DFT results

Crystal & Symmetry & Case & lab value & Method & Remark & Result \\
\hline
A7 Sb & - & - & - & DFT-LDA & doubtful & DOS within ~0.4 eV of EF 0.171 states/eV per atom \\
2H-WSSe & No. 186 & 2D form, 2 layers & - & PBE+D3(BJ) & doubtful & electron affinity 3.29 eV \\
Ga3AlAs2Sb2 & No. 156 & (11-20) surface, 10.5 Å film & - & DFT (PBE) & - & electron affinity 3.95 eV \\
Ba2TaSnO6 & No. 225 & - & - & SevenNet-0 (machine-learned potential) & - & atomic volume 15.4 Å3/atom \\
PbSnNF & Pmm2 & sheet, 1 layer & - & rev-vdW-DF2 & doubtful & IP 5.08 eV \\
HfSe2 & - & neutral vacant selenium site in a sheet, under +1% of biaxial strain in its plane, 36-atom cell, Hf-rich & - & MACE-MPA-0 (machine-learned potential) & - & defect formation enthalpy ΔHf 0.63 eV \\
shandite (Ni3Pb2S2) & - & neutral vacant lead site (6-fold site), 28-atom cell, from the pure elements & - & DFT-LDA & doubtful: it includes the strain energy of another functional's geometry & defect formation enthalpy ΔHf 2.03 eV \\
Hf3S2Se2Te2 & No. 12 & 2D form, 2 layers & - & DFT-LDA & doubtful & DOS within ~0.2 eV of EF 0.154 states/eV per atom \\
WMoS4 & No. 51 & 2D form, 1 layer & - & optB88-vdW & - & cleaving energy 0.44 J m⁻² \\
Ir & - & (111)-oriented slab, about 11 Å thick, with Rh for the outermost Ir & - & PW91 & - & calculated band gap 0.00 eV \\
hexagonal MnSb & - & (10-10) surface, 3.5 Å film & - & DFT (PBE) & - & nearest-neighbor distance averaged over all atoms 2.685 Å; z_max − z_min of the slab's atomic positions 2.064 Å; closest atom–atom distance 2.685 Å \\
Mo2Se3Te & No. 164 & - & Mo2Se3Te (alloy, P63/mmc): optical gap = 1.42 eV (1 layer, photoluminescence peak) & DFT (PBE) & - & calculated maximum gap around the Fermi energy 0.426 eV; calculated energy gap between occupied and unoccupied states 0.426 eV \\
AlS & No. 186 & iodine substitutional on sulfur (site 1 of 4), 1 in 24 & - & r2SCAN+D3(BJ) & - & cell parameter a 3.566 Å; c 32.00 Å; mean dopant-site bond length (CN = 3) 2.765 Å; change in average atomic volume 1.365 % \\
YTaO4 & No. 4 & (100) surface, 10.2 Å film & - & HSE06@PBE & - & electron affinity 3.16 eV \\
CdMgTe2 & No. 156 & (11-20) surface, 9.1 Å film & - & PET-MAD-S 1.6 (machine-learned potential) & - & surface energy per unit area 0.30 J m⁻² \\
ScYN2 & No. 5 & - & - & DFT (PBE) & - & formation energy -1.74 eV/atom \\